Calculated properties

1. Co2HfIn in Fm-3m: DFT-r2SCAN average volume per atom 15.3 Å³/atom
2. LaMnSnH in P4/nmm: r2SCAN+rVV10 average volume per atom 19.7 Å³/atom
3. SeO2 in Ama2: r2SCAN+rVV10 average volume per atom 13.9 Å³/atom [observed: SeO2 (P42/mbc): volume 14.58 Å³/atom (139 K, diffraction)]
4. LaFe3CoB4 in Pc, no spin: DFT-r2SCAN average volume per atom 10.5 Å³/atom
5. Cs6HgBi2 in Fm-3m: DFT-PBE average volume per atom 58.7 Å³/atom
6. LiGaSn in P63mc: DFT-r2SCAN average volume per atom 20.9 Å³/atom
7. CuWO3F2 in Cc: DFT-r2SCAN average volume per atom 12.7 Å³/atom
8. Mn2Cu2SbP in P4mm: DFT-r2SCAN average volume per atom 17.1 Å³/atom
9. Cr7Se9Cl3 in P1: DFT-r2SCAN average volume per atom 21.7 Å³/atom
10. Sn6As2Te3 in R-3m: r2SCAN+rVV10 average volume per atom 28.6 Å³/atom
11. TaWS4 in Pm: r2SCAN+rVV10 average volume per atom 18.7 Å³/atom
12. Na3ScI2Br4 in P21/c: r2SCAN+rVV10 average volume per atom 30.2 Å³/atom
13. CoC2N2H8(C2O4) in C2/m: r2SCAN+rVV10 average volume per atom 8.5 Å³/atom [observed: volume 8.70 Å³/atom (120 K, diffraction)]
14. Pa2Rh2Sn in P4/mbm: DFT-r2SCAN average volume per atom 21.0 Å³/atom
15. NaBH4 in P63mc: DFT-r2SCAN average volume per atom 9.8 Å³/atom
16. VP2O7 in C2/c: r2SCAN+U average volume per atom 12.1 Å³/atom [observed: volume 12.21 Å³/atom (diffraction)]
17. FeO(OH) in Cm: r2SCAN+U average volume per atom 12.2 Å³/atom [observed: FeO(OH) (Cmc21): volume 9.32 Å³/atom (diffraction)]
18. Rb2PbCl6 in Fm-3m: DFT-r2SCAN average volume per atom 30.3 Å³/atom [observed: volume 29.43 Å³/atom (diffraction)]
19. Ni5RhIn3Sn3 in Pmm2: DFT-r2SCAN average volume per atom 17.4 Å³/atom
20. TiSnS3 in Pnma: DFT-PBEsol average volume per atom 20.5 Å³/atom
21. GdRuC2 in Cmcm: DFT-r2SCAN average volume per atom 13.2 Å³/atom
22. RbAg4Br5 in I-4: DFT-r2SCAN average volume per atom 33.7 Å³/atom
23. LiNi7 in Fm-3m: DFT-PBE average volume per atom 10.8 Å³/atom
24. Ba3Al2Si3 in P-62m: DFT-r2SCAN average volume per atom 30.6 Å³/atom
25. BaAg2GeS4 in I222: DFT-r2SCAN average volume per atom 23.9 Å³/atom [observed: BaAg2GeS4 (I-42m): volume 23.36 Å³/atom (diffraction)]
26. cubic perovskite RbNbO3: DFT-r2SCAN average volume per atom 13.2 Å³/atom [observed: RbNbO3 (P-1): volume 17.27 Å³/atom (diffraction)]
27. FrTlGeBr6 in F-43m: HSEsol average volume per atom 32.2 Å³/atom
28. Ra3BaCo4O12 in Imm2: r2SCAN+U average volume per atom 13.8 Å³/atom
29. CsBaBr3 in R3c: r2SCAN+rVV10 average volume per atom 45.4 Å³/atom
30. La2NiPd in Amm2, no spin: DFT-r2SCAN average volume per atom 24.3 Å³/atom
31. Ca2MgFeSn2 in P4/nmm: DFT-r2SCAN average volume per atom 25.5 Å³/atom
32. IrSbI in P21/c: DFT-r2SCAN average volume per atom 23.5 Å³/atom